Calculated properties

Within PBEsol, Mn₃Fe₅ (Cmm2) (+6.75% shear strain between [100] and [001]) is found to have a density of states within about 0.2 eV of the Fermi energy of 1.209 states/eV per atom, a degree of spin polarisation around EF of 45.16 %, a largest single-site spin moment (m_max) of 2.296 μ_B, a strain energy of 22.86 meV per atom and a shear stress σs of 10.05 GPa.
Within PBE+D3(BJ), 3R-WS2 (R3m) (+2% uniaxial strain along [0001], other dimensions held) is found to have an orientationally averaged effective hole mass (harmonic average) of 0.680 m0, a strain energy of 0.979 meV per atom and a σ_uniaxial (tensile > 0) of 1.014 GPa. In the lab, WS2 (single layer, P63/mmc) shows a hole mass of 0.4 m_e (monolayer, film, 110 K, ARPES).
Within optB88-vdW, PtSTe (P6̄m2) is found to have a density of states within about 0.2 eV of the Fermi energy of 0.658 states/eV per atom.
Within AM05, GaBAl₂N₄ (P3m1) is found to have an electron effective mass m* of 0.39 m0.
Within MACE-MPA-0 (machine-learned potential), Cs₂AuBiI₆ (P4/mmm) is found to have a K0 of 15 GPa.
Within AM05, K2WCl6 (Fm-3m) (at 1 GPa) is found to have a calculated band gap of 0.00 eV.
Within r²SCAN, Pb₃SnTe₄ (Cmmm) is found to have a volume per atom of 34.3 Å^3/atom.
6H-SiC (started as P63mc) was studied in PBEsol, where its energy relative to the R3m phase equals 0.18 meV per atom.